First-principles data

Q: What does r²SCAN+rVV10 give for In2GaAlSiTe4 (P1)?
A: The mean atomic volume is 31.2 Å³ per atom.

Q: What does DFT (r2SCAN) give for La4IrO7 (C2/m, no. 12)?
A: The shear modulus G is 53 GPa and the Young's modulus is 139 GPa.

Task: estimate the phonons alone in r²SCAN, at 300 K result for Nb2VC2 (C2/m, no. 12).
Answer: electron mean free path at 300 K 6.0 nm

Task: estimate the hybrid DFT (HSE06) result for GePS (P222_1, no. 17).
Answer: theoretical energy gap 2.62 eV

Q: What does HSE06+D3 give for InGaSe2 (P-6m2)?
A: The theoretical energy gap is 1.30 eV.

Q: What does DFT (r2SCAN) give for BaAg2SnSe4 (I222)?
A: The mean atomic volume is 28.6 Å³ per atom.
When BaAg2SnSe4 (I222) is measured, the volume is 27.81 Å³/atom (298 K, diffraction).

Task: estimate the DFT (r2SCAN) result for Zr3Zn4Al5 (Pmmm, no. 47).
Answer: theoretical energy gap 0.00 eV

Q: What does DFT (r2SCAN) give for gallium monoxide (Pnnm, no. 58)?
A: The mean atomic volume is 15.4 Å³ per atom.

Q: What does DFT (r2SCAN) give for SrLaGaSnO6 (Pc, no. 7)?
A: The K0 is 170 GPa.

Q: What does DFT (r2SCAN) give for RbAg3Au2 (Cmcm, no. 63)?
A: The phonon contribution to the resistivity at T = 300 K along the best-conducting axis is 13.65 μΩ-cm.

Task: estimate the hybrid DFT (HSE06) result for Lu2MoO6 (P2/c, no. 13).
Answer: theoretical energy gap 3.74 eV

Q: What does r²SCAN+rVV10 give for the (0001) surface of CeOCl2 (P63/mmc)?
A: The E_vac − E_VBM is 8.17 eV.

Task: estimate the vdW-DF-cx result for SrSbSe2F (P4/nmm, no. 129).
Answer: mass density 5.40 g cm⁻³, formation energy with respect to competing phases 6 meV atom⁻¹ and DOS at EF 0.01 per eV per atom

Q: What does DFT (r2SCAN) give for the (411) surface of K6Mg3As4S16 (I-43d) (remark: perhaps lowered by a distortion)?
A: The surface energy is 0.42 J m⁻².

Q: What does an independent-particle absorption spectrum (r²SCAN, shifted to HSE06's gap) give for LuNbO3 (Pnma, no. 62)?
A: The theoretical blueshift of the optical absorption onset from the electronic band gap is 0.16 eV, the birefringence Δn at 589 nm is 0.463 and the index of refraction at 589 nm is 3.24.

Task: estimate the an index that was given by hand result for Ta3O6N (Cm, no. 8) (gap: HSE06, wavelength: 193, period: 100, width: 30, height: 150) (remark: with an index that was given by hand).
Answer: wire grid polariser extinction ratio (ER) at 193 nm 62.9 dB, wire grid polariser transmission at 193 nm 28 %, 193 nm refractive index (RI) of the film 2.21 and film k at 193 nm 1.18

Q: What does r²SCAN with independent particles and HSE06's gap, at long wavelengths give for Zn3Ge2Te5 (Cm)?
A: The long-wavelength birefringence in the independent-particle approximation is 0.581 and the index of refraction n(λ → ∞) at the independent-particle level is 3.52.

Q: What does r²SCAN+rVV10, with independent particles give for Ge3TeSe2 (C2/m)?
A: The film k at 365 nm is 2.74 and the 365 nm refractive index (RI) of the film is 3.62.

Q: What does DFT (r2SCAN) give for aluminum carbide (P-3m1, no. 164)?
A: The formation energy from the elements is -0.21 eV atom⁻¹.
In experiments on Al4C3 (R-3m), the formation enthalpy is -50 kcal/mol.

Task: estimate the DFT (r2SCAN) result for Sr3AgHBrF3 (Pmmn, no. 59).
Answer: mass density 4.67 g cm⁻³, formation energy with respect to competing phases 53 meV atom⁻¹ and DOS at EF 0.05 per eV per atom

Q: What does DFT (r2SCAN) give for tin monophosphide (R-3m, no. 166)?
A: The mass density is 5.35 g cm⁻³, the crystal binding energy relative to isolated atoms is 3.30 eV atom⁻¹ and the DOS at EF is 0.422 per eV per atom.
As measured, SnP (hexagonal) has a density of 4.98 g/cm³ (298 K).

Q: What does r²SCAN+U give for Fe2Al2As2O9 (Pbam, no. 55)?
A: The theoretical smallest direct gap is 1.85 eV.

Q: What does DFT (r2SCAN) give for MnP-type rhodium germanide?
A: The formation energy from the elements is -0.56 eV atom⁻¹.
In the lab, it shows a formation enthalpy of -110 kJ/mol (by direct synthesis calorimetry).

Task: estimate the hybrid DFT (HSE06) result for Hg2Sb2O7 (C2/c).
Answer: theoretical energy gap 1.63 eV

Q: What does hybrid DFT (HSE06) give for K2CaTe2 (I4_1/acd, no. 142)?
A: The theoretical energy gap is 3.13 eV.

Task: estimate the r²SCAN+U result for PbCuGe2O6 (P2_1/c, no. 14).
Answer: shear modulus G 45 GPa and Young's modulus 119 GPa

Task: estimate the Boltzmann equation in PET-MAD, on a structure that the potential relaxed and DFT didn't result for AgIn3Te5 (R3) (temperature: 300).
Answer: κC/(κP + κC) at 300 K (phonon BTE, ML potential) 26.37 %, 4ph share of the total scattering rate of heat-carrying phonons at 300 K (phonon BTE with an ML potential) 15.0 %, phonon mean-free-path at a normalised accumulated thermal conductivity of 0.5 at 300 K (Peierls–Boltzmann equation, ML interatomic potential) 38.7 nm, 300 K lattice thermal conductivity (LTC) along a from the Peierls–Boltzmann equation using a machine-learned potential 0.30 W/(m·K), BTE-calculated LTC along the b axis at 300 K using a machine-learning force field (MLFF) 0.30 W/(m·K) and MLIP-based BTE lattice thermal conductivity along c at 300 K 0.39 W/(m·K)

Task: estimate the DFT (PBEsol) result for CaPt2O4 (P4_2/mmc, no. 131).
Answer: formation energy from the elements -1.26 eV atom⁻¹

Q: What does DFT (r2SCAN) give for LiAlGe2Si5As2 (P3m1, no. 156)?
A: The mass density is 3.32 g cm⁻³, the formation energy with respect to competing phases is 60 meV atom⁻¹ and the crystal binding energy relative to isolated atoms is 4.00 eV atom⁻¹.

Task: estimate the r²SCAN+rVV10 result for InGeS (R-3m).
Answer: mass density 4.84 g cm⁻³, formation energy with respect to competing phases 22 meV atom⁻¹ and crystal binding energy relative to isolated atoms 3.72 eV atom⁻¹

Q: What does DFT (r2SCAN) give for Li2BiSbSe2S2 (R-3m, no. 166) (carriers: holes, per-atom: 0.1)?
A: The superconducting critical temperature Tc at a hole concentration of 0.1 per atom in r2SCAN is 13.8 K, the superconducting critical temperature Tc at a hole doping of 0.1 per atom (anisotropic theory, r2SCAN) is 15.4 K, the r2SCAN electron-phonon coupling constant λ at a doping of 0.1 holes per atom is 1.74 and the ω_log (r2SCAN, 0.1 holes/atom) is 8.1 meV.

Q: What does r²SCAN+rVV10 give for BeAl2Se4 (Pmn2_1, no. 31)?
A: The formation energy from the elements is -0.98 eV atom⁻¹.